crystal  symmetry  system  observed  functional  refractive index at 589 nm with excitons
CaCd3F8  Pm-3m  -  -  HSE06+BSE  1.657
ordered Ga0.25Al0.75N  Cm  -  -  HSE06+BSE  2.269
Cs3NbO4  Imm2  -  -  HSE06+BSE  1.867
magnesium sulfide  P4_2/mnm  at 4 gigapascals  MgS (B1, Fm-3m) at ambient pressure: refractive index 2.271 (at 589 nm)  HSE06+BSE  2.201
SrZnOTe  P63mc  -1.5% biaxial strain in the (10-10) plane  -  HSE06+BSE  2.731
thortveitite-type yttrium disilicate  -  (001) in-plane biaxial strain of -2%  unstrained Y2Si2O7 (phase not stated): refractive index 1.731 (at 589 nm, least principal value)  HSE06+BSE  1.846
CdBe3S3Se  Pmm2  ε_[100] = +3%, uniaxial  -  HSE06+BSE  2.519
PZT 50/50  Cm  -  PbZr0.5Ti0.5O3 (alloy, P4mm): refractive index 2.54 (film, ellipsometry at 633 nm)  HSE06+BSE  2.584
calcium gallate  Fd-3m  -  CaGa2O4 (phase not stated): refractive index 1.778 (at 589 nm, greatest principal value)  HSE06+BSE  1.950
alpha-aluminum hydride  -  -  -  G0W0+BSE  2.146
monoclinic hafnium oxide  P2_1/c  ε_[001] = +3%, uniaxial  HfO2 (monoclinic, P21/c): refractive index 1.88 (film, at 630 nm, sputtered 120 min, 410 nm thick, spectrophotometry)  G0W0+BSE  2.169
Na2HOBr  P2_1/m  -  -  HSE06+BSE  1.814
Ba3OS2  P-3m1  -  -  HSE06+BSE  2.400
MgZnGeS4  I-4  -  -  G0W0+BSE  2.354
Sc2AlGaN4  C2/m  -  -  HSE06+BSE  2.864
Zn3CdS4  P-43m  -  -  HSE06+BSE  2.573